cubic strontium chloride
functional: PET-OMat-S (machine-learned potential)
average κL at 300 K: 1.939 W m-1 K-1
average lattice thermal conductivity of the isotopically pure crystal at 300 K: 1.948 W m-1 K-1
measured: thermal conductivity 2.3 W/(m K) (300 K)

GaBF4 (I-42m, #121)
functional: PBEsol
enthalpy of formation: -2.5 eV per atom

Y3ScGe4 (Cm)
functional: PBEsol
density of electronic states g(E) within roughly 0.4 eV on either side of the Fermi level: 0.519 states/eV per atom
modulus of rigidity (Hill average): 59.86 GPa
E_VRH: 146.8 GPa
highest zone-center phonon frequency of the computed cell: 227.3 cm-1
mixing enthalpy with respect to Cmcm ScGe and Cmcm YGe: 21.10 meV per atom
Poisson's ratio from the Hill-averaged bulk and shear moduli: 0.226

Nb2TiSiC4 (P3m1), +2.4% uniaxial strain along [11-20]
functional: LDA
density of electronic states g(E) within roughly 0.2 eV on either side of the Fermi level: 0.405 states/eV per atom

ordered TiS0.5Se0.5Te (P3m1, #156)
functional: r2SCAN+rVV10
elastic stiffness coefficient c33: 39.31 GPa
elastic stiffness coefficient c44: 10.15 GPa
Poisson's ratio from the Hill-averaged bulk and shear moduli: 0.243

MoRh (P-6m2, #187)
functional: r2SCAN
remark: without LO-TO splitting
highest-frequency Γ mode without LO–TO splitting: 200 cm-1

ordered Na0.5K0.5Se0.5S0.5 (P3m1, #156)
functional: HSE06
computed minimum direct band gap: 2.418 eV

KRb2Sc3Te6 (Cm)
functional: r2SCAN
highest zone-center phonon frequency of the computed cell: 240.2 cm-1
mixing enthalpy with respect to R3m RbScTe2 and R3m KScTe2: 2.250 meV per atom

Sc4GaAlN6 (Amm2, #38)
functional: PET-OMat-S (machine-learned potential)
atomic volume: 11 Å3/atom

MgYPdAg (F-43m, #216)
functional: PBEsol
remark: without LO-TO splitting
highest-frequency Γ mode without LO–TO splitting: 222 cm-1

Sc2CuAgSn2S6 (Cm, #8), uniaxial [100] strain of +2%
functional: PET-OMAD-S (machine-learned potential)
atomic volume: 21 Å3/atom

Ba5AsP7 (Cm, #8)
functional: mTASK
reciprocal of the direction-averaged inverse hole effective mass: 1.022 m_e

BeCdSe2 (C2, #5)
functional: TM
atomic volume: 22 Å3/atom

KNa2TlBr2Cl2 (P2/m, #10)
functional: PBEsol
remark: doubtful
reciprocal of the direction-averaged inverse hole effective mass: 1.169 m_e

MgLa2HfO6 (R3, #146)
functional: PBEsol
total (electronic + ionic) dielectric constant: 56

ZrRu2Si (Fm-3m), -3% uniaxial strain along [001]
functional: PBEsol
atomic volume: 14 Å3/atom

Pd6Ge2Si (P-6, #174)
functional: SOGGA
density of electronic states g(E) within roughly 0.2 eV on either side of the Fermi level: 0.204 states/eV per atom

GaBP2 (P-4m2, #115)
functional: PBEsol
θD from the mean sound velocity: 618.6 K

ordered YPdCd0.5Hg0.5Ge2 (C222, #21)
functional: optPBE-vdW
enthalpy of formation: -0.4 eV per atom

Be2PbSiP4 (I-4)
functional: LDA
density of electronic states g(E) within roughly 0.2 eV on either side of the Fermi level: 0.016 states/eV per atom

Bi2O2Se (I4/mmm), -0.5% uniaxial strain along [100]
functional: DD-RSH-CAM
computed E_gap: 1.1 eV

A15 V3Rh
functional: LDA
atomic volume: 13 Å3/atom
measured: volume 13.54 Å³/atom (diffraction)

TiTaCd2 (P4/mmm)
functional: HSE06
remark: doubtful: the cell isn't fully relaxed; without LO-TO splitting
highest-frequency Γ mode without LO–TO splitting: 216 cm-1

In3AsSb2 (P-3m1, #164)
functional: PBEsol
remark: without LO-TO splitting
highest-frequency Γ mode without LO–TO splitting: 124 cm-1